Computed values

Crystal; Space group; Case; Theory; Remark; V/N [Å³/atom]; experimental value
CsCl-type LaZn; Pm-3m; -; PET-OMat-S (machine-learned potential); -; 26.6; volume = 26.37 Å³/atom (diffraction)
CuGaCl4; Cmmm; at 6 GPa; DFT-PBEsol; -; 18.4; CuGaCl4 (P-42c) at ambient pressure: volume = 24.90 Å³/atom (288 K, diffraction)
CdMn3Ru4O12; Im-3; -; PBE+U; -; 10.9; -
CdHgSSe; R3m; -0.5% uniaxial deformation along [0001]; DFT-PBE; -; 28.3; -
ZrMo3C2N2; P-3m1; under biaxial strain of +2% in the (11-20) plane; PET-OMAD-S (machine-learned potential); -; 10.9; -
NbSi5C6; P3m1; under biaxial strain of +0.8% in the (0001) plane; GFN1-xTB (tight binding); -; 11.9; -
InAlSb2; P-4m2; at 8 GPa; DFT (LDA); -; 27.2; -
TiNb4VN6; Pmm2; under 8 GPa pressure; DFT (r2SCAN); -; 10.0; -
TaNbCr3Mn; R3m; -; DFT-PBE; -; 13.7; -
SnSi3Ge4; P3m1; under biaxial strain of +1% in the (11-20) plane; PET-OMat-S (machine-learned potential); -; 24.3; -
CdAl2SiO6; P-6m2; -; SevenNet-l3i5 (machine-learned potential); doubtful: it relaxed to a cell whose proportions differ from the given one's by over 8%; 12.3; -
Mn6AuInC2; P4/mmm; -; DFT-PBE; -; 12.4; -
Al2CS; R3m; +2% uniaxial deformation along [11-20]; DFT (LDA); -; 15.1; -
beta-SrSi2; I41/amd; -; DFT-PBE; -; 23.0; volume = 22.63 Å³/atom (diffraction)
D019 Ti3Ga; P63/mmc; -; DFT-PBEsol; -; 15.7; volume = 16.54 Å³/atom (diffraction)
WMoO6; P4cc; under biaxial strain of +2% in the (110) plane; DFT-PBEsol; -; 14.2; -
ScGa3O6; Cm; under biaxial strain of +3% in the (001) plane; PET-OMat-S+D3(BJ) (machine-learned potential); -; 11.9; -
MgLa2O4; I4/mmm; under biaxial strain of +0.8% in the (001) plane; DFT (r2SCAN); -; 13.7; -
CrMoO6; P4212; -; DFT (LDA); -; 12.4; -
B2 TiRu; Pm-3m; at 4 GPa; SevenNet-l3i5 (machine-learned potential); -; 14.4; TiRu (Pm-3m) at ambient pressure: volume = 14.47 Å³/atom (diffraction)
ZnAl2GeO6; P-6m2; under 1.5 GPa pressure; DFT (LDA); -; 9.9; -
6H-SiC; -; under biaxial strain of +1.5% in the (0001) plane; DFT-PBE; -; 10.8; unstrained SiC (6-layer polytype, P63mc): volume = 10.36 Å³/atom (diffraction)
CoNi3O4; P2/m; -1.5% uniaxial deformation along [100]; rigid-ion Morse (force field); -; 9.2; -
BaSrZr2O6; Amm2; under biaxial strain of -1% in the (001) plane; DFT (LDA); -; 13.9; -
CdIn2GeO6; P-6m2; -; DFT (LDA); -; 12.6; -
rock-salt LiCl; Fm-3m; -; PBE+D3; -; 16.5; volume = 17.00 Å³/atom (diffraction)
NaCl-type LiBr; -; -; RPBE; -; 22.1; volume = 20.81 Å³/atom (diffraction)
zinc-blende GaN; F-43m; -; SCAN; -; 11.4; GaN (P63mc): volume = 11.52 Å³/atom (diffraction)
Ir3Ag; Cmmm; -; DFT-PBE; -; 15.1; -
Li3BiS3; R3c; -; DFT-PBEsol; -; 19.3; -
GaAlNP; Pmm2; -; DFT-PBE; -; 15.5; -
Ba2HfTiO6; P4/mmm; under 8 GPa pressure; vdW-DF; -; 13.7; -